DFT results

monoclinic Cu2Pt (001) in P21/m, No. 11, thickness t = 12.8 Å by r²SCAN → workfunction 5.20 eV
rhombohedral S2TlY (11-20) in R-3m, No. 166, thickness t = 7.9 Å by LDA (VWN) (remark: doubtful: it includes the strain energy of another functional's geometry) → surface energy γ 0.77 J/m2
wolframite InO4Ta, neutral vacant In site, 24-site supercell by HSE06 → theoretical widest DOS gap near the Fermi level EF 2.753 eV, theoretical E_LUMO − E_HOMO 2.022 eV, total spin magnetic moment of the cell 3 μ_B, largest atomic spin magnetic moment 0.677 μ_B
HfZrO4 in Pban by PBEsol → ΔEf -3.55 eV/atom
antifluorite GeMg2 in Fm-3m, No. 225, In on the Ge site, 1/8 substitution by HSEsol (remark: doubtful) → total spin magnetic moment of the cell 0.250 μ_B, largest atomic spin magnetic moment 0.046 μ_B
skippenite (Bi2Se2Te) in R-3m, sheet, 3 layers by rev-vdW-DF2 → theoretical direct band gap 0.536 eV; vs measured: bulk Bi2Se2Te (alloy, R-3m): band gap = 0.25 eV (ARPES at 10-80 K)
orthorhombic InN5Sc3Y (010) in Imm2, No. 44, thickness t = 9.2 Å by r²SCAN → electron affinity χ 2.68 eV
orthorhombic ordered Ta0.25Nb0.75O2 in Cmmm, No. 65, neutral vacant Nb site (site 2 of 2), 24-site supercell by PBEsol → average DOS within approximately ±0.4 eV of the Fermi level 0.220 states/eV per atom
hexagonal InS in P63/mmc, No. 194, 2D sheet, 2 layers thick by PBE+D3(BJ) → mean distance to the closest neighbouring atom 2.537 Å, thickness between the outermost atoms 13.30 Å, average spacing between neighboring layers 8.114 Å
rhombohedral CNTaTi in R3m, No. 160, neutral vacant Ti site, supercell size: 28 atoms, reference: pure elements by PBEsol → formation energy E_f 4.32 eV
monoclinic ordered PtGe0.25Si0.75 in Pm, No. 6 by LAK (remark: doubtful: it includes the strain energy of another functional's geometry) → ΔEf -0.53 eV/atom
rhombohedral ordered GaAl0.5In0.5S3 in R3, No. 146 by PBEsol+D3(BJ) → cell volume per atom 18.5 Å3/atom
orthorhombic ordered Sc0.5Ga0.5N in Imma, No. 74, neutral vacant Ga site (site 1 of 2), supercell size: 32 atoms, reference: pure elements by SevenNet-l3i5 (machine-learned potential) → formation energy E_f 3.92 eV
trigonal LaN3Y2 in P-3m1, No. 164, S on the N site (next to 3 La and 3 Y), 1/12 substitution by LAK → theoretical widest DOS gap near the Fermi level EF 0.581 eV, theoretical E_LUMO − E_HOMO 0.000 eV
orthorhombic ordered NiGe0.5Si0.5 (110) in Pmm2, No. 25, thickness t = 9.1 Å by PBE → surface energy γ 0.74 J/m2
rhombohedral ordered Mg0.2Cd0.6Zn0.2Te (11-20) in R3m, No. 160, thickness t = 9.0 Å by LAK → theoretical direct band gap 2.231 eV
monoclinic ordered SnS1.5Se0.5 in C2/m, No. 12, 2D sheet, number of layers: 1 by PBEsol+D3(BJ) (remark: doubtful) → VBM depth below vacuum 6.44 eV
orthorhombic ordered SnS0.5Se0.5 (100) in Pmn21, No. 31, thickness t = 4.1 Å by HSE06 → theoretical E_gap 1.45 eV
orthorhombic Al2As3Ga (100) in Imm2, No. 44, thickness t = 8.1 Å by HSE06@PBE → theoretical direct band gap 2.059 eV
InSb, (110) film, about 9 Å thick, with As for the outermost Sb by PBEsol → theoretical direct band gap 0.556 eV
monoclinic ordered Sc0.5In0.25Al0.25N in P2/m, No. 10, Sr on the Sc site (site 1 of 2), biaxially strained by -0.5% in the ordered crystal's own (001) plane, 1 out of 8 by HSE06 (remark: doubtful) → total spin magnetic moment of the cell 0.499 μ_B, largest atomic spin magnetic moment 0.061 μ_B
tetragonal GeHfS8Zr2 in P-42m, No. 111, neutral vacant S site (4-fold site), supercell size: 24 atoms, reference: pure elements by revPBE (remark: doubtful: it includes the strain energy of another functional's geometry) → formation energy E_f 0.84 eV
Ge by r²SCAN → polycrystalline longitudinal elastic wave velocity vl 5.234 km s⁻¹, vt (polycrystal) 3.230 km s⁻¹, θD from the mean sound velocity 373.8 K; vs measured: longitudinal speed of sound = 5400 m/s, transverse speed of sound = 3.1 km/s (293 K), Debye temperature = 374 K (pure)
tetragonal PtW in P4/mmm, No. 123, neutral vacant W site, 32-site supercell, μ_W at the W-rich limit by PET-MAD-S 1.6 (machine-learned potential) → formation energy E_f 1.15 eV
orthorhombic HfO4Sn in Cmmm, No. 65, neutral vacant Hf site, 24-site supercell by PBE → theoretical widest DOS gap near the Fermi level EF 2.327 eV, theoretical E_LUMO − E_HOMO 0.000 eV
rhombohedral CuGaInO4 in R3m, No. 160, neutral vacant Ga site, supercell size: 28 atoms, reference: pure elements by MACE-MPA-0 (machine-learned potential) → formation energy E_f 4.71 eV
orthorhombic Cl4NaSc in Pbcn, No. 60, Se on the Cl site (next to 1 Sc), 1/16 substitution by PBE → total spin magnetic moment of the cell 1 μ_B, largest atomic spin magnetic moment 0.362 μ_B
rhombohedral CoNiPt2Si2 in R3m, No. 160 by MACE-MPA-0 (machine-learned potential) → elastic stiffness constant C44 65.29 GPa, ν (Hill average) 0.365
monoclinic ordered Zr0.5Ti0.5Se2 in P2/m, No. 10 by PBE+D3(BJ) → ΔEf -1.22 eV/atom
tetragonal ordered Zn0.25Cd0.25Hg0.5S in P-42m, No. 111 by r²SCAN → cell volume per atom 24.2 Å3/atom
AsBrMo, Cl on the Br site in a sheet, 1/12 substitution by LDA (remark: doubtful) → VBM depth below vacuum 6.07 eV
trigonal ordered CuAl0.5Ga0.5O2 in P-3m1, No. 164, Hg on the Cu site, 1/8 substitution by r²SCAN → theoretical E_LUMO − E_HOMO 0.028 eV